Q: What does HSE12s give for a (001) thin film of Co1 Ti2 (about 10 Å thick ({100} on the underlying cubic axes))?
A: The calculated band-gap energy is 0.00 eV.

When BaO (Fm-3m) is measured, the band gap is 4.0 eV (rocksalt).
Task: estimate the rev-vdW-DF2 result for rock-salt BaO (Fm-3m).
Answer: calculated band-gap energy 1.97 eV

Task: estimate the DFT (PBEsol) result for trigonal Au1 Cu1 Pd1 Sn2(11-20) (P3m1, No. 156) (8.8 Å film).
Answer: calculated band-gap energy 0.00 eV

Q: What does GW (G0W0@r²SCAN) give for a sheet of TeSe2 (C2) (5 layers)?
A: The calculated band-gap energy is 1.84 eV.

Task: estimate the PBEsol+DMFT result for a (101) thin film of La3 N6 Ta2 (about 12 Å thick, with V for the outermost Ta).
Answer: calculated band-gap energy 0.00 eV

Task: estimate the HISS result for tetragonal Fr2 I4 Sn1 (I4/mmm, No. 139).
Answer: calculated band-gap energy 1.69 eV

Task: estimate the DFT-LDA result for hexagonal Au1 Bi1 In1 (P63mc, No. 186).
Answer: calculated band-gap energy 0.00 eV

Task: estimate the HISS result for the (100) surface of In3BiTe4 (I4/mmm) (9.4 Å film).
Answer: calculated band-gap energy 0.00 eV

Task: estimate the r2SCAN meta-GGA result for triclinic Cs3 Fr1 H4 O4 (P1, No. 1).
Answer: calculated band-gap energy 4.26 eV

Q: What does DFT (PBEsol) give for hexagonal Ca3 In2 Mg3 (P-62m, No. 189)?
A: The calculated band-gap energy is 0.00 eV.

In the lab, bulk Al1 H1 Si1 Sr1 (P3m1) shows an optical gap of 0.63 eV (at an unstated temperature, by optical absorption).
Task: estimate the r²SCAN+D3(BJ) result for trigonal Al1 H1 Si1 Sr1(11-20) (P3m1, No. 156) (8.4 Å film).
Answer: calculated band-gap energy 0.82 eV

Task: estimate the optB88-vdW result for a (10-10) thin film of Ge1 Ni3 Si2 Ti3 (about 10 Å thick (on the ordered crystal's own axes)).
Answer: calculated band-gap energy 0.00 eV